Computed values

crystal & space group & theory & remark & result & experiment \\
\hline
AlBr$_3$ (aluminum bromide) & P2$_1$/c & DFT-LDA & - & lattice constant a 7.118 Å; lattice constant b 6.751 Å; lattice constant c 9.774 Å; cell angle β 95.84 degrees & - \\
chalcopyrite copper indium diselenide & I$\bar{4}$2d & vdW-DF-cx & - & lattice constant a 5.791 Å; lattice constant c 11.663 Å & a = 5.789, c = 11.612 Å (chalcopyrite, 298 K) \\
Ni$_3$S$_4$ (trinickel tetrasulfide) & Fd$\bar{3}$m & HSE06 hybrid DFT & - & lattice constant a 9.615 Å & a = 9.47 Å (cF56) \\
CaC2 & I4/mmm & r2SCAN meta-GGA & - & lattice constant a 3.886 Å; lattice constant c 6.398 Å & a = 3.89, c = 6.38 Å (I, tetragonal) \\
KCu$_3$S$_2$ & C2/m & vdW-DF2 & it relaxed far from the starting structure & lattice constant a 15.452 Å; lattice constant b 4.059 Å; lattice constant c 9.327 Å; cell angle β 121.14 degrees & a = 14.773, b = 3.946, c = 8.182 Å (single crystal, X-ray diffraction, on the paper's own axes) \\
ilmenite iron(II) titanate & - & GGA-PBE & - & lattice constant a 5.080 Å; lattice constant c 14.081 Å & a = 5.088, c = 14.18 Å (ilmenite, 298 K, neutron diffraction) \\
iridarsenite (IrAs2) & P21/c & revPBE+D3 & - & lattice constant a 6.028 Å; lattice constant b 6.064 Å; lattice constant c 6.145 Å; cell angle β 113.27 degrees & a = 6.055, b = 6.072, c = 6.159 Å (powder, on the paper's own axes) \\
Pb2(VO)3(SeO3)5 & Pnma & PBE+U & - & lattice constant a 17.505 Å; lattice constant b 10.870 Å; lattice constant c 9.212 Å & a = 17.013, b = 10.71, c = 9.059 Å (293 K, diffraction, on the paper's own axes) \\